At the r2SCAN+rVV10 level, CaPdH2 (112) (P4/mmm, #123) shows a WF of 2.96 eV.
According to r2SCAN+rVV10, PbSnF8 (Pmma) has an atomic volume of 12.2 Å³/atom.
At the r²SCAN level, Co23B6 (Fm-3m, #225) shows a largest site-resolved magnetic moment of 2.23 μB, a J_s of 1.44 T, an absolute spin polarisation at the Fermi level of 54 % and a lowest energy among non-FM spin configurations, referenced to FM of 23 meV per magnetic atom.
At the r²SCAN level, KLaSnO4 (P-421m, #113) shows an E_form of -2.49 eV atom⁻¹.
At the DFT code (PBE) level, Pt/Pd(111) (ε = −1%) shows a d-band center of -2.23 eV, a minimum exchange energy with the second layer of 0.04 eV, a height of OH above the scaling line of 0.34 eV and an ORR overpotential of 0.616 V.
At the GGA-PBE level, Cs8Sb2O9 (P-1, #2) shows a magnetic moment of 0.00 μB/atom.
At the HSE level, CuScSe2 (P63mc, #186) shows a calculated E_g (direct) of 2.23 eV.
According to our DFT code (LDA), NC adsorbed on the Si-terminated 3C-SiC(111) surface at a strain of −3% (remark: counted from the hydrogen-terminated face) has a change in surface stress of -2.42 N/m.
At the HSE level, Li2PdO3 (C2/m, #12) shows a calculated E_g (direct) of 3.40 eV. In experiments on Li2PdO3 (C2/m), the band gap is 2.29 eV (UV-vis diffuse reflectance).
According to r²SCAN, orthorhombic BeSiN2 (Pna21) has a clamped-ion permittivity ε_∞ computed with the r2SCAN functional of 4.27.
According to r²SCAN, La3Cu4Ge4 (Immm, #71) has a volumetric mass density of 7.32 g/cm3, an E_hull (compound itself excluded from the hull) of 49 meV per atom, an E_coh of 4.53 eV atom⁻¹ and a N(E_F) of 0.29 per eV per atom.
According to GGA-PBEsol, Pb3ZnSnGe4O14 (C2, #5) has a magnetic moment of 0.00 μB/atom.
According to VASP (PBEsol), the Ta-containing Σ = 5 (310) CSL boundary in Ni has an ideal work of separation of 4.93 J m-2, an energy change on solute segregation of -1.17 eV per solute, an embrittlement energy of -0.858 eV per solute and an energy of segregation of the least tightly bound solute of -1.17 eV.
At the GGA-PBE level, LiPt (210) (Pm-3m, #221) shows a WF of 3.88 eV.
According to our DFT code (PBE), NbN on nitride planes Al·Al·Al·Al·Ga·Ga on GaN at +0% strain, In in channel plane 2 (remark: planes in order from the GaN) has a sheet carrier density of 9.35 10¹²/cm², a buckling height of the least buckled nitride plane of 0.58 Å, a 2DEG depth of 3.92 Å and a subband splitting energy of 0.793 eV.
According to our DFT code (PBEsol), InP: InP with 1 P, 1 Si, 1 Zn and 1 H added, and 2 In removed, structure 8780cf has a total energy change from the initial state of -2.97 eV.
According to GGA-PBE, the (001) surface of CsPt2P2 (I4/mmm) (remark: perhaps lowered by a distortion) has a surface energy γ of 0.25 J m-2.
At the r²SCAN level, ThCu4Al8 (I4/mmm, #139) shows a volumetric mass density of 5.81 g/cm3, an E_hull (compound itself excluded from the hull) of 14 meV per atom, an E_coh of 4.17 eV atom⁻¹ and a N(E_F) of 0.36 per eV per atom.
According to r²SCAN, NiAs-type NiBi (P63/mmc, #194) has a volumetric mass density of 11.56 g/cm3, an E_hull (compound itself excluded from the hull) of 24 meV per atom, an E_coh of 3.44 eV atom⁻¹ and a N(E_F) of 0.63 per eV per atom.
According to PBE against the same structure, Ba(OH)2 (C2, #5) (compare: structure) has a PBE energy relative to the lower-energy structure reported in the trial of 14 meV per atom.
At the r2SCAN+rVV10, against HSE06's band edges level, Sn_Sb in CsSbSe2 (P21/c, #14) shows a trap depth of the deepest defect level, relative to the nearest band edge of 0.86 eV and a dopant acceptor level above the valence band maximum of 0.86 eV.
At the GGA-PBE level, CsRuGe (001) (P4/nmm, #129) shows a WF of 1.63 eV.
According to DD-RSH-CAM, with the vacuum from r2SCAN+rVV10, ZnInIO6 (10-10) (P321, #150) has an ionization energy (IE) calculated with the DD-RSH-CAM hybrid functional of 10.57 eV and an EA (DD-RSH-CAM) of 5.73 eV.
According to an optimally tuned hybrid (PBE-based), SrCa4O5 (R-3m, #166) has a tuned amount of Fock exchange in the short range of 27.7 % and a Wannier function spread (tuning orbital) of 1.27 Å².
According to GGA-PBE, TlS (111) (Fm-3m, #225) has a surface energy γ of 0.11 J m-2.
According to r²SCAN, Cu: the Cu(100) surface with 1 Cu and 2 Si added, structure 9b3afb has a total energy change from the initial state of -0.30 eV.
According to r²SCAN, Li3Ba4SiP2 (Pm, #6) has an atomic volume of 32.0 Å³/atom.
According to band alignment (HSE06, as a correction to r2SCAN+rVV10), Hg2Br2ClF (001) (Cm, #8) has a minimum band offset relative to InP (HSE06) of -0.60 eV, a conduction-band discontinuity ΔE_C with respect to InP (HSE06 hybrid functional) of -0.60 eV and a HSE06 hole injection barrier from InP of 2.23 eV.
According to ΔSCF r2SCAN with transition dipole from the orbitals, OV⁰ in 3C-SiC with cap Sn at (+0.1, +0.1, +2)% strain has a radiative decay time of 25.6 ns.
At the VASP (PBEsol with hybrid band edges) level, cubic BN doped with beryllium to a concentration of 10^16.8 cm⁻³ and annealed at 700 °C after growth at 1700 °C, anion share 1 and a hydrogen pressure of 10^−0.5 bar (remark: hydrogen from H2 or its compound with the anion, whichever gives it the lower chemical potential) shows a log10 hole carrier concentration (cm-3) of 14.92, an acceptor ionization energy of 0.378 eV and a supersaturation of the dopant of -1.33 eV.
According to HSE, kyawthuite (BiSbO4) has a calculated band gap E_g of 4.33 eV.
At the HSE level, Cu3PS4 (P63mc, #186) shows a calculated band gap E_g of 1.22 eV.